DFT results

kesterite copper zinc tin selenide (space group I-4) / HISS / calculated smallest valence-to-conduction band gap at the same k-point: 1.419 eV [lab value: band gap 1.05 eV (kesterite, direct, at zone centre, diffuse reflectance and transmission)]
Sr5ZnO6 (space group C2/m) / r2SCAN / calculated smallest valence-to-conduction band gap at the same k-point: 3.283 eV
In3GaAs3Sb (space group R3m) / r2SCAN (remark: without LO-TO splitting) / highest Γ-point phonon frequency: 248 cm^-1
TiTa2W3 (space group P4/mmm) / PBEsol / single-crystal elastic constant C33: 337.7 GPa / single-crystal elastic constant C44: 61.39 GPa / isotropically averaged Drude plasma energy: 7.643 eV / Drude ħω_p (ab-plane component): 7.849 eV / Drude plasma energy ħω_p along the c axis: 7.212 eV / product of resistivity and electron mean free path, averaged over directions: 5.449 10⁻¹⁶ Ω m²
LaNb2Ru3 (space group P4/mmm), +1.6% (100) biaxial strain / r2SCAN / frequency of the lowest Γ-point optical mode (negative values denote imaginary frequencies): 56.25 cm^-1
BaSrAsBr (space group R3m) / LAK / cell volume per atom: 37.0 Å3/atom
magnesium zirconium trioxide (space group R-3) / PBEsol / frequency of the lowest Γ-point optical mode (negative values denote imaginary frequencies): 172.2 cm^-1 / κ_l,avg (300 K): 8.478 W/m·K / in-plane (⊥ c) lattice thermal conductivity at room temperature: 8.475 W/m·K / orientation-averaged phonon thermal conductivity at room temperature for isotopically pure material: 8.596 W/m·K
Sc2Ge2Te7 (space group C2/m) / r2SCAN / cell volume per atom: 35.0 Å3/atom
Cs2RbGaF6 (space group C2/m) / WC (remark: doubtful: it includes the strain energy of another functional's geometry) / mixing energy relative to Rb3GaF6 and Cs3GaF6 in the P-1 structure: -20.68 meV/atom
SrAu2In5 (space group C2/m) / r2SCAN (remark: without LO-TO splitting) / highest Γ-point phonon frequency: 164 cm^-1
Co2HfSi2 (space group I4/mmm), -1.5% (100) biaxial strain / BLYP / cell volume per atom: 13.7 Å3/atom
Au3In (space group Pm-3m) / SCAN / average DOS within approximately ±0.4 eV of the Fermi level: 0.319 states/eV per atom
Sc2S (space group P-3m1) / PBEsol / frequency of the lowest Γ-point optical mode (negative values denote imaginary frequencies): 179.9 cm^-1
orthorhombic yttrium indate, +1.5% (001) biaxial strain / r2SCAN (remark: without LO-TO splitting) / highest Γ-point phonon frequency: 618 cm^-1 [lab value: unstrained YInO3 (P63cm): highest zone-centre phonon 611 cm⁻¹ (powder, 295 K, Raman)]
La4O4TeS (space group Cmmm) / r2SCAN / calculated VBM–CBM gap: 2.79 eV
BeHg3S2Se2 (space group Fmm2) / PET-MAD-S 1.6 (machine-learned potential) / incompressibility: 57 GPa
pyrite-type GeN2 / r2SCAN / incompressibility: 273 GPa [lab value: bulk modulus 284 GPa]
WVSiGe (space group Pmm2), constrained to the WTiSiGe lattice / HSE06 / calculated VBM–CBM gap: 0.00 eV
Ta3Ga2B2 (space group Immm) / HSE06 / average DOS within approximately ±0.4 eV of the Fermi level: 0.298 states/eV per atom / highest Γ-point phonon frequency of the simulation cell: 861.6 cm^-1
FrRbTiCl6 (space group F-43m) / r²SCAN+D3(BJ)-ATM / cell volume per atom: 29.2 Å3/atom
HfNiP (space group P-6m2), -1.2% biaxial strain in the (0001) plane / r2SCAN / average DOS within approximately ±0.2 eV of the Fermi level: 0.496 states/eV per atom / average Fermi velocity: 4.572 10⁵ m/s / strain energy: 5.291 meV/atom / direction-averaged in-plane stress σ_ip (positive for tension): -5.321 GPa
LaSc4 (space group I4/mmm), -1.2% uniaxial deformation along [001] / PBEsol / average DOS within approximately ±0.2 eV of the Fermi level: 1.873 states/eV per atom
Pd2In3 (space group P-3m1), +2.4% uniaxial strain along [0001] / MACE-MPA-0 (machine-learned potential) / cell volume per atom: 20.8 Å3/atom
TiPt3S8 (space group P-3m1) / rVV10 / formation energy: -0.70 eV per atom